crystal; space group; system; functional; remark; result; measured
MnFeCo2Ni4; Pmm2; -; MEAM (force field); -; atomic volume 11.3 Å3/atom; -
rhombohedral BrHg2P; R3m, No. 160; -; DFT (LDA); -; density of states within about 0.2 eV of the Fermi energy 0.114 states/eV per atom; -
Sn2S3Se; P3m1; at 1 GPa; PBE+D3(BJ); doubtful; average high-frequency dielectric constant 9.717; -
PbCdSe2; R-3m; -; DFT-PBEsol; -; "C33 86.62 GPa; C44 30.34 GPa; Poisson's ratio (Hill) 0.325; speed of sound (longitudinal, polycrystalline) 3.489 km s⁻¹; isotropic aggregate V_S 1.777 km s⁻¹; θ_D from the mean sound velocity 202.0 K"; -
CsCl-type AlCo; -; -; DFT-PBEsol; -; atomic volume 11.2 Å3/atom; -
wurtzite CuI; P63mc; +1% uniaxial strain along [0001]; DFT-PBE; -; atomic volume 28.2 Å3/atom; unstrained CuI (P63mc): volume 28.51 Å³/atom (diffraction)
orthorhombic BiLi2NbO6; Amm2, No. 38; -; DFT-PBE; -; calculated E_g^dir 0.528 eV; -
orthorhombic ordered AlP0.25Sb0.75; Pmm2, No. 25; (001)-plane biaxial strain: +2%, cell clamped out of plane; revPBE+D3; -; conduction-band effective mass 0.17 mₑ; -